Crystal  Symmetry  Case  Theory  Remark  Result  expt.
La6MoO12  R-3  S substituting for O (next to 1 Mo), 8.33% S  DD-r2SCANH  -  calculated widest band gap in the vicinity of the Fermi level 3.839 eV; calculated energy gap between occupied and unoccupied states 3.839 eV  -
titanium(IV) selenide  R3̄m, no. 166  -  rVV10  -  cell volume per atom 23 Å3/atom  TiSe2 (P-3m1): volume 21.80 Å³/atom (diffraction)
Al₂WTi₃  P4/mmm, no. 123  rhenium-for-tungsten substitution, 1 in 4  r2SCAN  -  a-axis lattice constant 3.230 angstrom; unit cell dimension c 9.197 angstrom; avg. dopant–NN distance (14 neighbors) 2.892 angstrom; volumetric strain based on volume per atom -0.667 %  -
LaPd5Ge2  C2/m  -  PBEsol+DMFT  -  largest persistent d-electron local moment in the paramagnet 0.019 μB; largest instantaneous d-electron local moment 0.736 μB; quasiparticle mass enhancement 1.024  -
In₂Sb₄Te₉  Cm, no. 8  -  sX-LDA  -  calculated min. direct gap 0.612 eV  -
Ru₂LaGeSi  I4mm, no. 107  (100) slab, 6.3 Å film  HSE12  -  calculated VBM–CBM gap 0.0 eV  -
ZnCd₃S₃Te  P1, no. 1  neutral vacant zinc site (next to 4 S), 32-atom cell  HSE06  -  calculated widest band gap in the vicinity of the Fermi level 1.735 eV; calculated energy gap between occupied and unoccupied states 0.000 eV  -
Cr₂₃C₆  Fm3̄m, no. 225  -  LDA  -  DOS near EF (about ±0.4 eV) 0.820 states/eV per atom  -
SnGa₁₇Fr₁₂  Cm, no. 8  -  r2SCAN  -  a-axis lattice constant 9.016 angstrom; b lattice parameter 17.27 angstrom; unit cell dimension c 14.14 angstrom  -
Ir₈Ru  -  (110) surface slab, about 12 Å thick ({100} on the underlying cubic axes), with Co for the outermost Ir  r2SCAN  doubtful  work function 4.1 eV  -
YPS  P2₁/m, no. 11  titanium-for-yttrium substitution, 1 in 8  PBEsol  -  calculated energy gap between occupied and unoccupied states 0.319 eV  -
SnZrSr₂O₆  P2₁/c, no. 14  -  r2SCAN+D3(BJ)-ATM  -  calculated min. direct gap 4.990 eV  -
V₃Ag₂S₆Te  P6̄2m, no. 189  (101̄0) slab, 9.4 Å film  HSE06  -  work function 4.8 eV  -
Ni₂Fe₂ZrHf₁₁  Amm2, no. 38  -  PBEsol  -  avg. distance from Zr to its 4 NNs 3.073 angstrom  -
MoW₅Ta₄  P4/mmm, no. 123  titanium-for-tantalum substitution (site 1 of 2), 1 in 16  PBEsol  -  DOS near EF (about ±0.4 eV) 0.617 states/eV per atom  -
UPb2TeO8  P21/c  (001) surface, 11.9 Å film  HSE06  -  E_surf 0.5 J m-2  -
ZrScS₃  P6̄c2, no. 188  -  HISS  -  cell volume per atom 22 Å3/atom  -
Zr2N2O  Immm  V substituting for Zr, under +3% of biaxial strain in the (100) plane (on the ordered crystal's own axes), 10% V  PBEsol  -  a-axis lattice constant 3.753 angstrom; b lattice parameter 4.112 angstrom; unit cell dimension c 11.35 angstrom; avg. dopant–NN distance (5 neighbors) 1.989 angstrom; volumetric strain based on volume per atom -2.029 %  -
Hf₃S₂SeTe₃  -  nanosheet  HSE12  doubtful  ionization energy 5.3 eV  -
Mo₂TaSe₂Te₄  P3m1, no. 156  neutral vacant tellurium site (site 4 of 4), 36-atom cell, from the pure elements  optB88-vdW  doubtful: it includes the strain energy of another functional's geometry  formation energy E_f 2.3 eV  -
SrNaAs  F4̄3m, no. 216  -  PBEsol  -  bulk modulus B0 31 GPa  -
purple plague (gold dialuminide)  Fm3̄m, no. 225  cadmium-for-gold substitution, 1 in 8  vdW-DF-C09  -  DOS near EF (about ±0.4 eV) 0.275 states/eV per atom  -
PdRhSc₂  P4/mmm, no. 123  -  WC  doubtful: it includes the strain energy of another functional's geometry  E_form -1.0 eV/atom  -
AlAg₂Te₃  Cc, no. 9  -  WC  -  DOS near EF (about ±0.4 eV) 0.488 states/eV per atom  -